DFT results

When HfTi2O (space group Cmmm) is calculated with hybrid DFT (HSE06), the electronic density of states near the Fermi level (within about 0.2 eV) is 0.384 states/eV per atom and the mean Fermi velocity ⟨vF⟩ is 4.260 10⁵ m/s.

We ran PET-OMat-S (machine-learned potential) on high-pressure clinoenstatite (MgSiO3) (space group C2/c) (-2.25% biaxial strain in the (001) plane, other dimensions held) (remark: without LO-TO splitting) and found that its top zone-centre optical mode is 1060 cm^-1. Experimentally, unstrained MgSiO3 (R-3) has a highest zone-centre phonon of 802 cm⁻¹ (powder, 293 K, Raman spectroscopy).

We ran DFT (PBEsol) on Ru3Nb2Sc (space group P4/mmm) and found that its lowest q = 0 optical phonon frequency ν_opt (minus sign if imaginary) is 92.98 cm^-1.

When hexagonal Ni3N (-1.2% biaxial strain parallel to (10-10)) is calculated with BEEF-vdW, the electronic density of states near the Fermi level (within about 0.2 eV) is 0.633 states/eV per atom, the E_strain is 2.343 meV per atom and the average in-plane normal stress (+ tensile, − compressive) is -3.183 GPa.

We ran HISS on AlAu2Ag2 (space group C2/m) and found that its theoretical bandgap energy is 0.00 eV.

We ran DFT (PBEsol) on SnC (space group P42/mnm) (uniaxial [001] strain of +1%) (remark: doubtful) and found that its average electronic part of the relative permittivity is 9.633 and its orientationally averaged refractive index in the long-wavelength limit is 3.104.

We ran PET-OMat-S (machine-learned potential) on Hf2Sn (space group Cmmm) and found that its lowest q = 0 optical phonon frequency ν_opt (minus sign if imaginary) is 85.60 cm^-1.

When ordered CdSn0.5Si0.5As0.5Sb1.5 (space group P1) is calculated with PET-OMat-S (machine-learned potential), the volume is 32.0 Å3/atom.

We ran DFT (PBEsol) on Cr2Se3 (space group R-3c) (remark: without LO-TO splitting) and found that its top zone-centre optical mode is 275 cm^-1.

We ran r2SCAN+SOC on SnGaHf4N2 (space group P-6m2) and found that its volume is 15.9 Å3/atom.

We ran hybrid DFT (HSE06) on ordered LiSrBr0.5Cl2.5 (space group P1) and found that its theoretical bandgap energy is 6.25 eV.

We ran hybrid DFT (HSE06) on CdZnAgTi (space group P4mm) and found that its volume is 17.3 Å3/atom.